With GGA-PBEsol, we obtain for TaAgAl (I4mm, tetragonal) a mean atomic volume of 16 Å³ per atom.
Calculations on Ga2SeSTe (Cc) with HSE06 hybrid DFT yield a mean atomic volume of 28 Å³ per atom.
With TM, we obtain for Al2In2N2PAs (Pmm2) (+2% biaxial strain in the (100) plane) a mean atomic volume of 18 Å³ per atom.
With DFT-LDA, we obtain for Cu₂HgGeS₂Te₂ (Fmm2, orthorhombic) a mean atomic volume of 23 Å³ per atom.
Calculations on BaSr₂Zn₃O₆ (C2, monoclinic) with SevenNet-l3i5 (machine-learned potential) yield a mean atomic volume of 16 Å³ per atom.
Calculations on LaAuN (P4/nmm) with HSE06 hybrid DFT yield a mean atomic volume of 18 Å³ per atom.
With TPSS, we obtain for NbIrCuAl (F4̄3m, cubic) a mean atomic volume of 15 Å³ per atom.
In the lab, unstrained LaCuO2 (R-3m) shows a volume of 18.10 Å³/atom (diffraction). Calculations on 3R-LaCuO₂ (under biaxial strain of +1.2% in the (0001) plane) with r2SCAN+D3(BJ)-ATM+SOC yield a mean atomic volume of 18 Å³ per atom.
Experiment gives Ca2SiO4 (Pnma) a volume of 13.72 Å³/atom (diffraction). Calculations on γ-Ca₂SiO₄ (Pnma, orthorhombic) with r2SCAN+D3(BJ)-ATM yield a mean atomic volume of 14 Å³ per atom.
With HSE06 hybrid DFT, we obtain for Fr₂CuAgO₄ (Amm2, orthorhombic) (+2% axial strain in the [100] direction) a mean atomic volume of 25 Å³ per atom.
With PET-OMAD-S (machine-learned potential), we obtain for MgTiIrZn (F-43m) a mean atomic volume of 15 Å³ per atom.
Calculations on Ga₄BAs₅ (R3m, rhombohedral) (-1% axial strain in the [112̄0] direction) with HSE06 hybrid DFT yield a mean atomic volume of 21 Å³ per atom.
With OFR2, we obtain for MgAuPtAl (F4̄3m, cubic) a mean atomic volume of 15 Å³ per atom.
Measurements on unstrained ZnTe (P63mc) find a volume of 27.59 Å³/atom (diffraction). With GGA-PBEsol, we obtain for wurtzite ZnTe (P63mc) (-2.4% biaxial strain in the (10-10) plane) a mean atomic volume of 27 Å³ per atom.
With EAM (force field), we obtain for PtPd3 (I4/mmm) a mean atomic volume of 15 Å³ per atom.
When TiZn3 (Pm-3m) is measured, the volume is 15.20 Å³/atom (diffraction). Calculations on TiZn₃ (P6₃/mmc, hexagonal) with r2SCAN meta-GGA yield a mean atomic volume of 14 Å³ per atom.
With SevenNet-l3i5 (machine-learned potential), we obtain for CaCo2SiSb (Fmm2) a mean atomic volume of 17 Å³ per atom.
Calculations on Ti₇Ir (Pm3̄, cubic) with LAK yield a mean atomic volume of 17 Å³ per atom.
With r2SCAN+SOC, we obtain for Y2PdTe (R-3m) a mean atomic volume of 27 Å³ per atom.
With DFT-LDA, we obtain for Ag₂GeTe₂S (Cmc2₁, orthorhombic) a mean atomic volume of 26 Å³ per atom.
With r2SCAN+rVV10, we obtain for Ti4SnS5Se5 (P3m1) a mean atomic volume of 22 Å³ per atom.
Calculations on Mg6Ga3Si2Ge (C2) (-2.4% biaxial strain in the (001) plane) with HISS yield a mean atomic volume of 19 Å³ per atom.
With MACE-MPA-0 (machine-learned potential), we obtain for InAl₇N₅As₃ (Pm, monoclinic) a mean atomic volume of 15 Å³ per atom.
Measurements on unstrained MnCo2Sn (Fm-3m) find a volume of 13.57 Å³/atom (diffraction). Calculations on Heusler MnCo₂Sn (under biaxial strain of -1.5% in the (001) plane) with DFT-LDA yield a mean atomic volume of 12 Å³ per atom.
With r2SCAN meta-GGA, we obtain for In₄AlSb₅ (I4̄m2, tetragonal) a mean atomic volume of 34 Å³ per atom.
With PET-MAD-S 1.6+D3(BJ) (machine-learned potential), we obtain for LuGaTe₃ (Cmc2₁, orthorhombic) a mean atomic volume of 33 Å³ per atom.
Calculations on La₃In₂Ga (P3̄m1, trigonal) (-0.75% axial strain in the [112̄0] direction) with HSE06 hybrid DFT yield a mean atomic volume of 29 Å³ per atom.
Calculations on ilmenite ZnSnO₃ with optB88-vdW yield a mean atomic volume of 12 Å³ per atom.
Calculations on AsSeCl (P3m1) (at 1 GPa) with PET-MAD-S 1.6+D3(BJ) (machine-learned potential) yield a mean atomic volume of 23 Å³ per atom.
Measurements on CuAlO2 (P63/mmc) find a volume of 9.99 Å³/atom (diffraction). Calculations on 2H-CuAlO2 (P63/mmc) with GGA-PBEsol yield a mean atomic volume of 10 Å³ per atom.
Experimentally, Se (P21/c) has a volume of 29.25 Å³/atom (150 K, diffraction). With PET-OMat-S+D3(BJ) (machine-learned potential), we obtain for Se (Cmcm, orthorhombic) a mean atomic volume of 28 Å³ per atom.
Calculations on ZnSiN2 (P3m1) with r2SCAN meta-GGA yield a mean atomic volume of 10 Å³ per atom.